Computed values

Formula, Space group, Case, Theory, Remark, Result, lab value
BaCuZn2, Cmcm, -0.75% uniaxial strain along [100], DFT (r2SCAN), -, largest Zn–ligand distance in the first coordination shell 2.778 Å; mean transverse strain ε_trans 0.236 %, -
Sc2SiO, R-3m, -, hybrid DFT (HSE06), -, electronic density of states near the Fermi level (within about 0.2 eV) 0.420 states/eV per atom; ⟨vF⟩ 5.091 10⁵ m/s, -
RbBiV2O6, I-42m, -, DFT (r2SCAN), -, V/N 11.6 Å³/atom, -
Nb2TaMo, Fm-3m, on the lattice of Nb2WMo, hybrid DFT (HSE06), -, electronic density of states near the Fermi level (within about 0.2 eV) 0.843 states/eV per atom; ⟨vF⟩ 7.581 10⁵ m/s, -
CsScZnF6, P312, -, DFT (PBEsol), -, unit-cell edge length a 5.488 Å; cell parameter along the c axis 6.359 Å; mass per unit volume 3.576 g/cm³; mean nearest-neighbor separation 2.131 Å, -
Rh10SnGe5, Pm, "+3% biaxial strain in the (001) plane, other dimensions held", DFT (r2SCAN), -, electronic density of states near the Fermi level (within about 0.4 eV) 0.550 states/eV per atom; E_strain 31.33 meV atom⁻¹; average in-plane stress (tensile positive) 10.49 GPa, -
Sr2Ca3Ir2, C2/m, -, DFT (PBEsol), -, E_form -0.19 eV/atom, -
Ca3SbBrCl2, P4/mmm, -, DFT (PBEsol), -, V/N 29.9 Å³/atom, -
vanadium(II) oxide, P63mc, -, WC, -, electronic density of states near the Fermi level (within about 0.4 eV) 1.042 states/eV per atom, -
K4Au2PBi, Amm2, +1% uniaxial strain along [100], DFT (PBEsol), -, calculated smallest valence-to-conduction band gap at the same k-point 0.940 eV, -
ScSbSTe2, Imm2, -, OFR2, -, calculated energy band gap 0.00 eV, -
3R-MoS2, R3m, +3% shear strain between [1-100] and [0001], non-SCC DFTB+LJ (tight binding), -, directionally averaged hole effective mass (harmonic mean) 0.741 m₀, "unstrained MoS2 (2H, P63/mmc): hole mass = 0.8 m_e (in the basal plane, 20 K, ARPES)"
MgIr2CoC, P4/mmm, -, DFT (r2SCAN), -, E_form -0.09 eV/atom, -
2H-vanadium(IV) sulfide, P63/mmc, +1.2% shear strain between [1-100] and [0001], rev-vdW-DF2, -, electronic density of states near the Fermi level (within about 0.2 eV) 0.562 states/eV per atom; degree of spin polarisation around EF -34.79 %; largest local spin magnetic moment μ_spin 0.701 Bohr magnetons; E_strain 0.085 meV atom⁻¹; shearing stress 0.130 GPa, -
NbMo2CrN2, P4mm, +2% biaxial strain in the (001) plane, DFT (PBEsol), -, magnetic moment 0.32 μB/atom, -
oxammite (C2H10N2O5), -, "+2.4% biaxial strain in the (100) plane, other dimensions held", r2SCAN+D3(BJ), -, electron effective mass 1.83 m₀, -
Ba4SnCl10, I4/m, -, hybrid DFT (HSE06), -, calculated smallest valence-to-conduction band gap at the same k-point 5.121 eV; directionally averaged hole effective mass (harmonic mean) 2.350 m₀, -
YFeNi4, F-43m, -, DFT (r2SCAN), -, E_form -0.17 eV/atom, -
manganese monoboride, Cmcm, +1.6% biaxial strain in the (010) plane, DFT (PBEsol), -, magnetic moment 0.84 μB/atom, "unstrained MnB (Cmcm): saturation moment per atom = 0.77 μB (10 K, vibrating-sample magnetometry)"
BaAuAl, Pnma, -, MACE-MPA-0 (machine-learned potential), -, frequency of the lowest Γ-point optical mode (negative values denote imaginary frequencies) 34.19 cm⁻¹, -
EuNiSn3, I4mm, -, PET-OMat-S (machine-learned potential), -, V/N 24.4 Å³/atom, -
CdHgSeTe, R3m, -, DFT (PBEsol), -, E_form -0.29 eV/atom, -
CuSn6Sb2, P-62m, -, DFT (LDA), doubtful: it includes the strain energy of another functional's geometry, E_form 0.06 eV/atom, -
NiFe2TiO6, R3, -, rigid-ion Morse (force field), -, V/N 9.9 Å³/atom, -
Nb6MnAl, Pm-3, -, DFT (r2SCAN), -, bulk modulus K 186 GPa, -
YMoN3, Ama2, -, GW (G₀W₀@r2SCAN), -, calculated smallest valence-to-conduction band gap at the same k-point 2.368 eV; median optical transition energy 6.163 eV, -
InGa2Al2P5, I-4m2, "-4.5% biaxial strain in the (001) plane, other dimensions held", DFT (PBEsol), -, E_strain 55.08 meV atom⁻¹; average in-plane stress (tensile positive) -10.05 GPa, -
Ba3Fe2GeO9, P-3m1, on the lattice of Ba3Fe2SnO9, BLYP, -, electronic density of states near the Fermi level (within about 0.4 eV) 0.297 states/eV per atom; degree of spin polarisation around EF -1.11 %; largest local spin magnetic moment μ_spin 3.186 Bohr magnetons, -
Al4N2AsSb, P-4m2, -, hybrid DFT (HSE06), -, calculated energy band gap 0.00 eV, -
Mg2HgZnSe3S, Cm, at 4.5 GPa, hybrid DFT (HSE06), -, calculated smallest valence-to-conduction band gap at the same k-point 2.467 eV; directionally averaged hole effective mass (harmonic mean) 0.401 m₀, -
MgPb3Sn2Se6, P3m1, -, DFT (PBEsol), -, bulk modulus K 56 GPa, -
Cu2GaAlO4, P-3m1, -, DFT (PBEsol), -, E_form -1.77 eV/atom, -